KLaHf2O6 in I-42m (-1.5% axial strain in the [001] direction) was studied in vdW-DF, where its volume per atom equals 14.2 Å³/atom.

PbCaTi2O6 in Pmm2 was studied in PBE, where its volume per atom equals 13.6 Å³/atom.

GaAl2BN4 in Pm was studied in PBE, where its volume per atom equals 9.6 Å³/atom.

Within r2SCAN, ZrTaC2 in R-3m is found to have a volume per atom of 12.0 Å³/atom.

In2AlP2As in Cm was studied in PET-MAD-S 1.6+D3(BJ) (machine-learned potential), where its volume per atom equals 24.3 Å³/atom.

Within PBE, ReMoO6 in Cmmm (-1.5% biaxial strain in the (100) plane) is found to have a volume per atom of 14.6 Å³/atom.

Ge3C in P3m1 was studied in GFN1-xTB (tight binding), where its volume per atom equals 18.6 Å³/atom.

Nd2Cr2RuGe5 in Ibam was studied in PBE, where its volume per atom equals 18.6 Å³/atom.

Al3InN4 in Cm (+0.75% uniaxial strain along [010]) was studied in PET-OMat-S (machine-learned potential), where its volume per atom equals 11.9 Å³/atom.

In experiments on NbRh3 (Pm-3m) at ambient pressure, the volume is 14.34 Å³/atom (diffraction). Within RPBE, NbRh3 in Pm-3m (under 7.5 GPa) is found to have a volume per atom of 14.6 Å³/atom.

ZnSnSeTe in P-6m2 was studied in rev-vdW-DF2, where its volume per atom equals 34.1 Å³/atom.

CdHgSTe in P4/mmm was studied in PBEsol, where its volume per atom equals 23.9 Å³/atom.

Ta2Re2SeTe7 in P3m1 (at 4.5 GPa) was studied in r²SCAN+rVV10, where its volume per atom equals 23.7 Å³/atom.

Within MACE-MPA-0 (machine-learned potential), PdNi6 in R-3 is found to have a volume per atom of 11.6 Å³/atom.

In3GaPSb2As in Pmm2 (-3% uniaxial strain along [001]) was studied in PBEsol, where its volume per atom equals 28.8 Å³/atom.

Within SCAN, Hg7SeSTe5 in Cm is found to have a volume per atom of 32.1 Å³/atom.

ordered TiGe0.25Si1.75 in C2 (+1.5% axial strain in the [001] direction) was studied in PBEsol, where its volume per atom equals 14.1 Å³/atom.

Within PBEsol, CrS2 in Fd-3m (no spin) is found to have a volume per atom of 14.8 Å³/atom.

Within PBEsol, MoCSi in I4mm ((001) plane strained biaxially by +3%) is found to have a volume per atom of 12.0 Å³/atom.

When NiTiO3 (R-3) is measured, the volume is 10.08 Å³/atom (diffraction). LiNbO3-type nickel titanium oxide was studied in rigid-ion Morse (force field), where its volume per atom equals 10.2 Å³/atom.

In3Al2N5 in Imm2 was studied in PBEsol, where its volume per atom equals 13.2 Å³/atom.

Within LDA, ordered NbAs0.25P0.75 in C2 is found to have a volume per atom of 15.8 Å³/atom.

TaMo7 in C2/m (under 4 GPa) was studied in LDA, where its volume per atom equals 15.0 Å³/atom.

When NiO (Fm-3m) is measured, the volume is 9.08 Å³/atom (diffraction). Within PBEsol+U, nickel monoxide in R-3m is found to have a volume per atom of 9.1 Å³/atom.